Calculations on Al5PAs3Sb (space group C2) (C2 order with 50% unlike pairs) with PBEsol+D3(BJ) yield a formation energy from the elements of -0.30 eV/atom.
Calculations on Zn6S3SeTe2 (space group Cm) with PBEsol yield a formation energy from the elements of -0.59 eV/atom.
Calculations on Ca2CuAgMnO2S2 (space group I-4m2) with PBEsol yield a formation energy from the elements of -1.47 eV/atom.
Calculations on AgAuTl2Te8 (space group P-1) with HSE06 yield a formation energy from the elements of -0.02 eV/atom.
With HSE06, we obtain for Y2OsNiGe4 (space group Amm2) a formation energy from the elements of -0.62 eV/atom.
With r2SCAN, we obtain for IrMgIn3 (space group Pm-3m) a formation energy from the elements of 0.00 eV/atom.
With r2SCAN+D3(BJ), we obtain for ZrTa2VS8 (space group P2/m) a formation energy from the elements of -1.37 eV/atom.
Calculations on Co7RhNi2 (space group P3m1) with SevenNet-l3i5 (machine-learned potential) yield a formation energy from the elements of 0.02 eV/atom.
With HSE06, we obtain for Zn3V2O8 (space group C2/m) a formation energy from the elements of -2.00 eV/atom.
Calculations on Pd4In3Sn2 (space group C2/m) with PET-OMat-S (machine-learned potential) yield a formation energy from the elements of -0.39 eV/atom.
With r2SCAN, we obtain for Pb2TiSiO6 (space group P4/mmm) a formation energy from the elements of -2.30 eV/atom.
Calculations on YTaPb (space group P4/nmm) with PET-MAD-S 1.6 (machine-learned potential) yield a formation energy from the elements of -0.25 eV/atom.
Calculations on CdPb4S3Se2 (space group I4/mmm) with PBEsol yield a formation energy from the elements of -0.52 eV/atom.
Calculations on kesterite-type Cu2HgSnSe4 with r2SCAN yield a formation energy from the elements of -0.33 eV/atom.
Calculations on SrO3 (space group P-421m) with LDA (remark: doubtful: it includes the strain energy of another functional's geometry) yield a formation energy from the elements of -1.69 eV/atom.
Calculations on YSn2 (space group P6/mmm) with SCAN yield a formation energy from the elements of -0.44 eV/atom. Experiment gives YSn2 (Cmcm) a formation enthalpy of -194.5 kJ/mol (direct isoperibol calorimetry).
Calculations on MgHg4S4Se (space group Imm2) with vdW-DF3-opt2 yield a formation energy from the elements of -0.47 eV/atom.
Calculations on Lu2Mn2O3Se2 (space group I4/mmm) with HSE06 (remark: not the ground state; doubtful: it includes the strain energy of another functional's geometry) yield a formation energy from the elements of -2.23 eV/atom.
With rMS-RPBEl, we obtain for Ti4Cr3C2N5 (space group R3m) (remark: doubtful: it includes the strain energy of another functional's geometry) a formation energy from the elements of -0.91 eV/atom.
Calculations on Ni3Fe (space group I4/mmm) with PBEsol yield a formation energy from the elements of -0.07 eV/atom.
With HSE06, we obtain for TaRu4Au (space group F-43m) a formation energy from the elements of 0.23 eV/atom.
With LDA, we obtain for AuSi2 (space group Pbca) (remark: doubtful: it includes the strain energy of another functional's geometry) a formation energy from the elements of -0.01 eV/atom.
With PBEsol, we obtain for EuMg2Ag4 (space group I4/mmm) a formation energy from the elements of -0.27 eV/atom.
Calculations on Sb2Ga3As5 (space group Imm2) with r2SCAN yield a formation energy from the elements of -0.21 eV/atom.